PBEsol run on TaIrCu2Ni2 [Imm2] finished: formation energy = -0.2 eV/atom
PBEsol run on Ti2Ga3 [P4/m] finished: formation energy = -0.5 eV/atom
r²SCAN+rVV10+SOC run on In3Al2P3Sb2 [Cm] (remark: doubtful: it includes the strain energy of another functional's geometry) finished: formation energy = -0.3 eV/atom
r2SCAN run on RhCo3 [R-3m] finished: formation energy = 0.0 eV/atom
SCAN run on Ga2AlNAs2 [P3m1] (remark: doubtful: it includes the strain energy of another functional's geometry) finished: formation energy = -0.2 eV/atom
r²SCAN-L run on Zn2SiO4-V (remark: doubtful: it includes the strain energy of another functional's geometry) finished: formation energy = -2.1 eV/atom [expt.: Zn2SiO4 (R-3): formation enthalpy -391.3 kcal/mol, or -2.424 eV/atom (298 K)]
SOGGA run on Ge2Si5C [Cm] (remark: doubtful: it includes the strain energy of another functional's geometry) finished: formation energy = 0.3 eV/atom
PET-MAD-S 1.6 (machine-learned potential) run on GaSb [R-3m] finished: formation energy = -0.2 eV/atom [expt.: GaSb (F-43m): formation enthalpy -41.9 kJ/mol]